- NbScMg₂O₆ (space group P4/mmm, No. 123): GGA-PBE volume 12.7 A^3/atom
- InBPSb (space group Pmm2, No. 25): GGA-PBEsol electronic density of states near the Fermi level (within about 0.2 eV) 0.436 states/eV per atom, average v_F 6.943 10⁵ m/s
- zinc-blende GaAs (space group F-43m), -1% biaxial strain in the (001) plane: GGA-PBEsol (remark: without LO-TO splitting) highest phonon wavenumber at q = 0 (without LO–TO splitting) 270 cm-1 [experiment: unstrained GaAs (F-43m): highest zone-centre phonon 267.5 cm⁻¹ (zone-centre TO phonon)]
- Sn₃PtP₂ (space group P1, No. 1): r²SCAN volume 22.9 A^3/atom